Crystal; Space group; Case; observed; Functional; Remark; Result
nickel monosilicide (NiSi); Pmmn, orthorhombic; Al dopant on a Si site (AlSi), 1-in-16 replacement; -; GGA-PBEsol; -; ΔE_sub -0.2 eV
K₄PtGeF₁₂; P-3m1, trigonal; neutral H interstitial defect (Hᵢ), 36-atom supercell; -; GGA-PBEsol; -; displacement d_max of the most displaced host atom 0.727 Å
Li₂VO₃ (010) surface; Cc, monoclinic; film 8.5 angstroms in thickness; -; r²SCAN; -; net magnetization 0.2 μ_B/atom
In2Ga5P7; Imm2; neutral Ga-on-P antisite (site 1 of 4), 28-atom cell, from the pure elements; -; SevenNet-l3i5 (machine-learned potential); -; E_form 1.4 eV
orthorhombic calcium zirconate (100) surface; Pnma, orthorhombic; film 5.8 angstroms in thickness; -; LDA; doubtful: it includes the strain energy of another functional's geometry; surface energy σ 1.5 J m-2
sodium disulfide (NaS); P31m, trigonal; neutral S monovacancy (VS) (site 2 of 2), 36-atom supercell; -; GGA-PBEsol; -; "mean outward NN displacement Δr around the defect -0.196 Å; displacement d_max of the most displaced host atom 0.298 Å"
RhNiAs; P4/nmm, tetragonal; -; -; GGA-PBEsol; -; density of states within about 0.4 eV of the Fermi energy 0.250 states/eV per atom
Ga4AlPAs4; Cm; neutral Ga vacancy (site 4 of 4), 30-atom cell, from the pure elements; -; GGA-PBEsol; -; E_form 3.8 eV
HfMn₂; P6₃/mmc, hexagonal; -; -; GGA-PBEsol; -; "density of states within about 0.4 eV of the Fermi energy 1.242 states/eV per atom; degree of spin polarisation around EF 11.21 %; max. atomic spin moment ms 0.645 μ_B"
lanthanum orthoantimonate (LaSbO₄); Pbcn, orthorhombic; (010)-oriented surface, film 6.5 angstroms in thickness; -; GGA-PBE; -; VBM depth below vacuum 5.2 eV
CuSe2; Pnnm; (100) surface, 12.4 Å film; -; GGA-PBEsol; -; work function 5.0 eV
R8 germanium (11-20) surface; -; 11.1-Å-thick slab passivated with hydrogen; -; GGA-PBE; -; calculated minimum direct band gap 0.382 eV
RuCo₃Al₄; P4/mmm, tetragonal; neutral Co antisite on the Al site (CoAl) (8-fold site), 32-site supercell, all Δμ = 0 relative to the elemental phases; -; PET-OMat-S (machine-learned potential); -; E_form 1.8 eV
GeSiO₄ (010) surface; P2₁/c, monoclinic; film 8.7 angstroms in thickness; -; GGA-PBEsol; -; "average distance from each atom to its closest neighbor 1.774 Å; z_max − z_min of the slab's atomic positions 8.405 Å; smallest interatomic separation 1.712 Å"
Ni₂SbAs (11-20) surface; P-6m2, hexagonal; film 7.5 angstroms in thickness; -; MACE-MPA-0 (machine-learned potential); -; surface energy σ 0.9 J m-2
ruthenium (Ru); -; (0001) thin film, roughly 13 Å in thickness, outermost Ru sites occupied by Fe; -; r²SCAN; -; net magnetization 1.0 μ_B/atom
CoNi3Si4; Pm; Al substituting for Co, under +2% of biaxial strain in the (100) plane (on the ordered crystal's own axes), 1 in 4; -; SevenNet-0 (machine-learned potential); -; ΔE_sub 1.1 eV
epsilon-iron monosilicide (001) surface; -; film 11.1 angstroms in thickness; -; WC; -; net magnetization 0.3 μ_B/atom
MgHgCd₂Te₄; I-4, tetragonal; -; -; GGA-PBEsol; -; volume per atom 34 A^3/atom
PbSi₄C₅; I-4, tetragonal; neutral interstitial Si (Siᵢ), 30-atom supercell; -; GGA-PBE; -; calculated widest gap in the density of states around EF 0.327 eV
PbCdSSe; R3m, rhombohedral; -; -; HSE03; -; calculated minimum direct band gap 1.374 eV
InGaN₂; R3m, rhombohedral; -; In0.5Ga0.5N (alloy, wurtzite, P63mc): band gap 1.75 eV (film, 295 K, optical absorption); HSE06@PBE; -; calculated minimum direct band gap 1.161 eV
Zr₂Ti₂NbN₅ (010) surface; Immm, orthorhombic; film 8.8 angstroms in thickness; -; r²SCAN; -; work function 2.4 eV
KMo₃S₃ (0001) surface; P6₃/m, hexagonal; film 6.6 angstroms in thickness; -; LDA; -; work function 4.3 eV
Al₄Te₂SeS; P3m1, trigonal; Ge dopant on an Al site (GeAl) (site 2 of 4), 1-in-16 replacement; -; PBE+D3(BJ); -; "a 3.869 Å; c-axis lattice parameter 16.35 Å; average distance from the dopant site to its 4 nearest neighbors 2.542 Å; relative variation of the volume per atom -0.220 %"
NaLiSe (110) surface; F-43m, cubic; film 4.6 angstroms in thickness; -; GGA-PBEsol; doubtful: the cells may differ in a second way, such as a distortion that only some of them made, so their differences needn't come from the stated change; E_vac − E_CBM 1.9 eV
WAl₄; P1, triclinic; -; -; r²SCAN; doubtful; density of states within about 0.4 eV of the Fermi energy 0.262 states/eV per atom
ZrTiSi₂ (010) surface; P2₁/m, monoclinic; film 3.7 angstroms in thickness; -; LDA; -; density of states within about 0.2 eV of the Fermi energy 0.727 states/eV per atom
InBP₂ (11-20) surface; R3m, rhombohedral; film 5.5 angstroms in thickness; -; GGA-PBE; -; E_vac − E_CBM 4.1 eV
Mg₂Zn₃O₅; Cm, monoclinic; -; -; GGA-PBEsol; doubtful; mh* (harmonic average over directions) 0.718 m_e
HfZrO4; -; (010) film, about 10 Å thick (on the ordered crystal's own axes), with Se for the outermost O; -; GGA-PBEsol; -; E_vac − E_CBM 4.6 eV
In₂AlSb₃ (100) surface; I-4m2, tetragonal; film 9.2 angstroms in thickness; -; PBEsol+D3(BJ); -; VBM depth below vacuum 4.5 eV